{"compound": "VTbBa2O6", "space_group": "#225", "method": "HSE06", "remark": "4f levels left out", "computed minimum vertical gap between the valence and conduction bands [eV]": 2.89}
{"compound": "Ir2Sn3Te3", "space_group": "#148", "method": "r2SCAN", "computed minimum vertical gap between the valence and conduction bands [eV]": 0.28}
{"compound": "FeLiI4", "space_group": "#112", "method": "HSE06", "computed minimum vertical gap between the valence and conduction bands [eV]": 2.30}
{"compound": "AuHgSBr", "space_group": "#57", "method": "HSE06", "computed minimum vertical gap between the valence and conduction bands [eV]": 2.80}
{"compound": "calcium manganate", "space_group": "#148", "method": "r2SCAN+U", "computed minimum vertical gap between the valence and conduction bands [eV]": 2.76, "experimental value": "CaMnO3 (Pnma): optical gap 1.55 eV (at room temperature, from the onset of optical conductivity)"}
{"compound": "Li4SeO5", "space_group": "#87", "method": "r2SCAN", "computed minimum vertical gap between the valence and conduction bands [eV]": 3.00}
{"compound": "FeNaAs2O7", "space_group": "#4", "method": "r2SCAN+U", "computed minimum vertical gap between the valence and conduction bands [eV]": 3.09}
{"compound": "AgSrNaC4", "space_group": "#107", "method": "r2SCAN", "computed minimum vertical gap between the valence and conduction bands [eV]": 2.50}
{"compound": "NaCuO2", "space_group": "C2/m", "method": "HSE06", "computed minimum vertical gap between the valence and conduction bands [eV]": 2.98, "D_calc [g/cm³]": 4.25, "decomposition energy (negative if stable) [meV/atom]": 5}
{"compound": "Sc2HgLi2Te5", "space_group": "#156", "method": "HSE06", "computed minimum vertical gap between the valence and conduction bands [eV]": 1.68}
{"compound": "hypochlorous acid", "space_group": "#9", "method": "HSE06", "computed minimum vertical gap between the valence and conduction bands [eV]": 4.46}
{"compound": "Si2B2O7", "space_group": "#8", "method": "HSE06", "computed minimum vertical gap between the valence and conduction bands [eV]": 7.53, "D_calc [g/cm³]": 1.54, "decomposition energy (negative if stable) [meV/atom]": 15}
{"compound": "CrYF6", "space_group": "#148", "method": "r2SCAN", "computed minimum vertical gap between the valence and conduction bands [eV]": 3.72}
{"compound": "lead tetrafluoride", "space_group": "#141", "method": "HSE06", "computed minimum vertical gap between the valence and conduction bands [eV]": 3.53}
{"compound": "Y4Ge2BrCl3", "space_group": "P3m1", "method": "HSEsol", "computed minimum vertical gap between the valence and conduction bands [eV]": 0.91, "D_calc [g/cm³]": 4.15, "decomposition energy (negative if stable) [meV/atom]": 1}
{"compound": "zirconium(IV) sulfide", "space_group": "#62", "method": "r2SCAN", "computed minimum vertical gap between the valence and conduction bands [eV]": 0.74}